compound & symmetry & system & experimental value & theory & remark & result \\
\hline
Zn$_2$Ni$_3$Zr (10-10) & P-3m1, No. 164 & 7.2 Å thick & - & AM05 & - & workfunction 2.90 eV \\
Au$_5$Hf (010) & C2/m, No. 12 & 7.9 Å thick & - & r2SCAN & - & mean nearest-neighbor separation 2.810 Å; separation of the film's two opposite outermost atomic planes 6.038 Å; smallest interatomic separation 2.754 Å \\
alpha-Ga$_4$GeO$_8$ & - & Mo replacing Ga (4-fold site), 25% Mo substitution & - & PBEsol+DMFT & - & highest long-lived on-site d-electron moment in the paramagnetic (PM) phase 0.920 μ_B; maximum equal-time d-shell moment 1.810 μ_B \\
Mo$_3$TiSe$_2$Te$_6$ & P3m1, No. 156 & neutral Te-site vacancy (site 3 of 6), 36-atom cell, chemical potentials of the pure elements & - & PET-OMat-S (machine-learned potential) & doubtful: it includes the strain energy of another functional's geometry & defect formation energy 2.72 eV \\
SrGeF & C2/m, No. 12 & - & - & PBEsol & - & electron effective mass 0.08 m_e \\
double perovskite WCuSr$_2$O$_6$ & - & - & volume 12.40 Å³/atom (diffraction) & r2SCAN & - & volume 12.4 Å3/atom \\
Au$_2$La$_3$Si$_4$ (001) & C2/m, No. 12 & 8.3 Å thick & - & LDA & doubtful: it includes the strain energy of another functional's geometry & surface formation energy 1.29 J/m^2 \\
Pt$_2$Mo$_2$Ti$_3$Ta & I4mm, No. 107 & - & - & r2SCAN & - & density of states N(E) averaged over approximately E$_F$ ± 0.4 eV 0.626 states/eV per atom; excess enthalpy over a mechanical mixture of P4/mmm Ti$_2$MoPt and P4/mmm Ta$_2$MoPt -18.24 meV per atom \\
D019 Ir$_3$Mo & - & - & - & HISS & - & density of states N(E) averaged over approximately E$_F$ ± 0.4 eV 0.453 states/eV per atom \\
RbAuTe & P63/mmc & (11-20) surface, 4.7 Å film & - & r2SCAN & - & mean nearest-neighbor separation 2.908 Å; separation of the film's two opposite outermost atomic planes 3.201 Å; smallest interatomic separation 2.601 Å \\
Ag$_3$K$_2$RbSb$_2$ & R-3m, No. 166 & Au replacing Ag, site fraction 1/12 & - & HSE06 & - & theoretical widest DOS gap near the Fermi level E$_F$ 1.709 eV; theoretical occupied-unoccupied gap 1.709 eV \\
V$_2$Ta$_3$C$_5$ & - & (100) surface slab, approx. thickness: 9 Å, orientation: {211} (parent cubic basis), substitution: Nb for outermost Ta & - & v2-sregTM & - & density of states N(E) averaged over approximately E$_F$ ± 0.2 eV 0.369 states/eV per atom \\
Fe$_5$Ta$_4$Sc & P4/mmm, No. 123 & - & - & PBEsol & - & net magnetic moment μ 0.27 μB/atom \\
Sn$_5$Mg$_2$ & P4/mbm, No. 127 & - & - & PET-MAD-S 1.6 (machine-learned potential) & without LO-TO splitting & maximum zone-center phonon frequency (no LO-TO splitting) 216 1/cm \\
In$_2$Hf$_6$N (0001) & P-3m1, No. 164 & 20.4 Å thick & - & PBEsol & - & workfunction 4.34 eV \\
ZnLiKTe$_2$ (100) & C2/m, No. 12 & 18.0 Å thick & - & r2SCAN & - & theoretical band gap 2.02 eV \\